DFT results

At the MS0 level, TaHfInC (#187) (on the lattice of TaNbInC) shows a N(E) within ~0.2 eV of EF of 0.283 states/eV per atom.

According to mBEEF, VWRhPt (#47) has a formation energy of -0.47 eV/atom.

At the HSE06 level, WC-type ZrS (+1% biaxial strain in the (10-10) plane) shows a volume of 17.8 Å³/atom. Experimentally, unstrained ZrS (P4/nmm) has a volume of 19.88 Å³/atom (diffraction).

According to PET-OMAD-S (machine-learned potential), Ag3Cu (Pmm2) has an arithmetic mean of the Voigt and Reuss shear moduli of 36.68 GPa, a Young's modulus (Voigt–Reuss–Hill average) of 100.1 GPa, a Voigt-Reuss-Hill Poisson ratio ν_VRH of 0.364, a polycrystalline longitudinal elastic wave velocity vl of 4.061 km s⁻¹, a transverse sound velocity vt of the polycrystalline aggregate of 1.876 km s⁻¹ and a θD from elastic constants of 252.8 K.

According to PBEsol, AgLi₄NBr₂ (#166) (remark: doubtful) has a static dielectric constant κ of 12.4.

At the MS-PBEl level, TaGaF₆ (#225) shows a volume of 24.2 Å³/atom.

According to HSE06, ordered Cd₀.₂Hg₀.₄Zn₀.₄Te (#160) (on the lattice of MgHg2Zn2Te5) has a theoretical Eg (direct) of 0.903 eV.

According to HISS, VRh3 (Pm-3m) (+2.4% uniaxial strain along [001], other dimensions held) has a N(E) within ~0.2 eV of EF of 0.363 states/eV per atom, an avg. Fermi velocity vF of 6.748 10⁵ m/s, a strain energy per atom of 10.95 meV/atom and an axial stress under uniaxial loading (tensile positive) of 10.94 GPa.